First-principles data

## delta-tungsten mononitride
r²SCAN results
volume: 10.2 A^3/atom
measured: volume = 10.23 Å³/atom (diffraction)

## rhombohedral calcium mercury iodide (CaHgI2) (space group R-3m, no. 166), (11-20) plane strained biaxially by +3%
mBJ results
calculated energy gap: 3.06 eV

## Ca3Hf2O7 (space group I4/mmm)
GGA-PBEsol results
directional harmonic mean hole mass ⟨1/mh*⟩⁻¹: 1.369 m₀

## rhombohedral Mg2Cu3S4Te (space group R3m, no. 160)
r2SCAN+SOC results
remark: doubtful: it includes the strain energy of another functional's geometry
formation energy per atom: -0.60 eV/atom

## rhombohedral rhenium diboride (space group R-3m, no. 166)
r2SCAN+SOC results
density of states N(E) averaged over approximately EF ± 0.2 eV: 0.270 states/eV per atom

## orthorhombic Cd4PbS3Se2 (space group Imm2, no. 44)
DFT-LDA results
formation energy per atom: -0.55 eV/atom

## orthorhombic LaAg4Zn intermetallic (space group Cmmm, no. 65)
MACE-MPA-0 (machine-learned potential) results
formation energy per atom: -0.23 eV/atom

## trigonal Ga2AlN2P (space group P3m1, no. 156)
PET-MAD-S 1.6 (machine-learned potential) results
compression modulus: 144 GPa

## 3R-niobium(IV) sulfide, [11-20], [0001] shear strain component = +4.5%
optB86b-vdW results
density of states N(E) averaged over approximately EF ± 0.2 eV: 0.930 states/eV per atom
average Fermi velocity: 2.276 10⁵ m/s
E(ε) − E(0): 1.284 meV per atom
shear stress component: 0.474 GPa

## orthorhombic titanium gallium silicide (TiGaSi) (space group Cmcm, no. 63)
rVV10 results
calculated energy gap: 0.00 eV

## monoclinic AuCuGa2TeSe3 (space group Cm, no. 8)
HISS results
volume: 24.2 A^3/atom

## tetragonal Ta3ZrW2 intermetallic (space group P4/mmm, no. 123)
GGA-PBEsol results
density of states N(E) averaged over approximately EF ± 0.2 eV: 0.966 states/eV per atom
VRH shear modulus G: 64.41 GPa
polycrystalline Young's modulus (Hill): 174.3 GPa
elastic constant C11: 319.5 GPa
elastic constant C12: 148.3 GPa
elastic constant C13: 144.0 GPa

## MoRh2 (space group Immm)
MACE-MPA-0 (machine-learned potential) results
compression modulus: 259 GPa

## orthorhombic rubidium niobium oxide (Rb3NbO4) (space group Imm2, no. 44)
SCAN+rVV10 results
formation energy per atom: -2.38 eV/atom

## rhombohedral TaBSe (space group R-3m, no. 166)
r2SCAN+D3(BJ) results
remark: without LO-TO splitting
highest-frequency Γ mode without LO–TO splitting: 663 cm⁻¹

## cubic barium zirconium niobium oxide (Ba2ZrNbO6) (space group Fm-3m, no. 225)
HSE results
remark: doubtful: it includes the strain energy of another functional's geometry
formation energy per atom: -3.13 eV/atom